Computed values

| formula | symmetry | case | observed | functional | result |
|---|---|---|---|---|---|
| cubic strontium titanium oxide | - | +1.5% biaxial (001) strain at constant perpendicular cell length | unstrained SrTiO3 (perovskite, Pm-3m): smallest direct gap 3.75 eV (ellipsometry) | r2SCAN | calculated direct gap Eg,dir 2.569 eV |
| Ru5Pt | Pmmn, no. 59 | +1.5% biaxial strain parallel to (001) | - | r2SCAN | average volume per atom 14.1 Å³/atom |
| ZrSn3S8 | R-3m, no. 166 | - | - | PET-OMAD-S+D3(BJ) (machine-learned potential) | average volume per atom 21.7 Å³/atom |
| VNbC2 | R-3m, no. 166 | - | - | PET-OMat-S (machine-learned potential) | ΔEf -0.45 eV atom⁻¹ |